Computed values

Compound  Space group  observed  Method  Remark  Mean atomic volume [Å3/atom]
Sc₄S₃O₄  Amm2  -  SCAN+rVV10  -  14
HfZrMo2  P4/mmm  -  r²SCAN  -  18
SrCu₅  F-43m  SrCu5 (P6/mmm): volume 16.21 Å³/atom (diffraction)  r²SCAN  -  15
TiZrBi  I4/mmm  -  HSE  -  22
AlB₃As₄  R3m  -  DFT-LDA  -  15
ZnBr₃  C2  -  GAM  -  35
Na₂O  P4₂/mnm  Na2O (Fm-3m): volume 14.25 Å³/atom (diffraction)  HSE  -  16
NbSnSSe₃  P3m1  -  rVV10  doubtful: it relaxed to a cell whose proportions differ from the given one's by over 8%  24